First-principles data

formula  symmetry  system  experiment  method  result
orthorhombic BaMgAgGa₂ intermetallic  F222, orthorhombic  -  -  r²SCAN  ρ_calc 5.583 g/cm3; average nearest-neighbor distance ⟨dNN⟩ 2.825 Å; lattice parameter a 6.678 Å; b 10.82 Å; c-axis lattice parameter 20.20 Å; average distance from the Ag site to its 4 nearest neighbors 2.743 Å
monoclinic C₄OS₅  Pc, monoclinic  at a pressure of 2 GPa  C4OS5 (Pc) at ambient pressure: volume 18.66 Å³/atom (294 K, diffraction)  rVV10  volume 16.2 Å^3/atom